{"formula": "rhombohedral Ge2Te3", "sg": "#166", "xc": "DFT-HSE06", "calculated band-gap energy [eV]": 0.00}
{"formula": "monoclinic lanthanum zirconate", "sg": "#12", "xc": "DFT-HSE06", "calculated band-gap energy [eV]": 5.64}
{"formula": "orthorhombic Bi2TiO5", "sg": "#36", "xc": "DD-r2SCANH with spin-orbit coupling", "calculated band-gap energy [eV]": 4.25}
{"formula": "orthorhombic NbSbO4", "sg": "#60", "xc": "DFT-HSE06", "calculated band-gap energy [eV]": 2.76, "measured": "NbSbO4 (Pna21): band gap 3.12 eV (powder)"}
{"formula": "orthorhombic CuMgInTe3", "sg": "#20", "xc": "DFT-HSE06", "calculated band-gap energy [eV]": 1.52}
{"formula": "orthorhombic Y2MgIr2", "sg": "#71", "xc": "DFT-r2SCAN", "calculated band-gap energy [eV]": 0.00}
{"formula": "tetragonal Ga4GeSb2Te", "sg": "#82", "xc": "G0W0 with spin-orbit coupling", "calculated band-gap energy [eV]": 0.80}
{"formula": "monoclinic RbLuBeF6", "sg": "#11", "xc": "DFT-HSE06", "calculated band-gap energy [eV]": 9.62}
{"formula": "pyrite-type CdSe2", "sg": "#205", "xc": "DD-r2SCANH with spin-orbit coupling", "calculated band-gap energy [eV]": 1.63}
{"formula": "rhombohedral MgGa10O16", "sg": "#160", "xc": "DD-r2SCANH with spin-orbit coupling", "calculated band-gap energy [eV]": 5.47}
{"formula": "YVO3", "sg": "Pnma", "xc": "HSEsol", "calculated band-gap energy [eV]": 2.46, "measured": "band gap 1.5 eV (orthorhombic perovskite, G-type spin and C-type orbital order, single crystal, 10 K, reflectivity with Kramers-Kronig analysis)"}
{"formula": "MnP-type ruthenium monophosphide", "xc": "DFT-r2SCAN", "calculated band-gap energy [eV]": 0.00}
{"formula": "triclinic barium pyroarsenate", "sg": "#2", "xc": "DFT-HSE06", "calculated band-gap energy [eV]": 5.59}
{"formula": "pyrochlore lutetium titanate", "xc": "DFT-r2SCAN", "calculated band-gap energy [eV]": 3.07}
{"formula": "O3-type sodium chromite", "xc": "DFT-HSE06", "calculated band-gap energy [eV]": 4.86}
{"formula": "tetragonal AgCu2TaTe4", "sg": "#121", "case": "no spin", "xc": "r2SCAN+rVV10", "calculated band-gap energy [eV]": 0.13}
{"formula": "tetragonal CaMnPF", "sg": "#129", "xc": "DFT-HSE06", "calculated band-gap energy [eV]": 1.63}
{"formula": "K3SbS3", "sg": "P213", "xc": "DFT-HSE06", "calculated band-gap energy [eV]": 3.55}
{"formula": "orthorhombic CuGeAsS", "sg": "#29", "xc": "DFT-HSE06", "calculated band-gap energy [eV]": 1.01}
{"formula": "tetragonal MnBe3", "sg": "#123", "xc": "DFT-r2SCAN", "calculated band-gap energy [eV]": 0.00}
{"formula": "trigonal SrSnTeO6", "sg": "#149", "xc": "DFT-HSE06", "calculated band-gap energy [eV]": 4.69}
{"formula": "rhombohedral Na4ZnP2", "sg": "#166", "xc": "DFT-HSE06", "calculated band-gap energy [eV]": 1.61}
{"formula": "cubic La3S4", "sg": "#220", "xc": "DFT-r2SCAN", "calculated band-gap energy [eV]": 0.00}
{"formula": "tetragonal lithium hydroxide", "sg": "#129", "xc": "HSE06+D3", "calculated band-gap energy [eV]": 6.29}
{"formula": "monoclinic HgCd2Te3", "sg": "#9", "xc": "DFT-HSE06", "calculated band-gap energy [eV]": 1.01}
{"formula": "orthorhombic magnesium selenite", "sg": "#62", "xc": "DFT-r2SCAN", "calculated band-gap energy [eV]": 4.66}
{"formula": "hexagonal HgP2", "sg": "#194", "xc": "HSE06 with spin-orbit coupling", "calculated band-gap energy [eV]": 0.28}
{"formula": "monoclinic CsInI2", "sg": "#14", "xc": "DFT-HSE06", "calculated band-gap energy [eV]": 2.42}
{"formula": "rhombohedral CdZnSeS", "sg": "#160", "xc": "DFT-r2SCAN", "calculated band-gap energy [eV]": 1.11, "measured": "Cd0.5Zn0.5S0.5Se0.5 (wurtzite, P63mc): band gap 2.43 eV (film, 300 K, optical transmission)"}
{"formula": "BaSrTi2O6", "sg": "P4/mmm", "xc": "r2SCANh", "calculated band-gap energy [eV]": 3.05, "measured": "Ba0.5Sr0.5TiO3 (alloy, Pm-3m): optical gap 3.2 eV (film, spin-coated at 8000 rpm on Si, annealed at 850 C, Tauc plot from reflectance)"}
{"formula": "orthorhombic barium tetratitanate", "sg": "#59", "xc": "an optimally tuned hybrid with spin-orbit coupling", "calculated band-gap energy [eV]": 4.80, "measured": "band gap 3.7 eV"}
{"formula": "orthorhombic Hg2CdTe2S", "sg": "#44", "xc": "DFT-HSE06", "calculated band-gap energy [eV]": 0.34}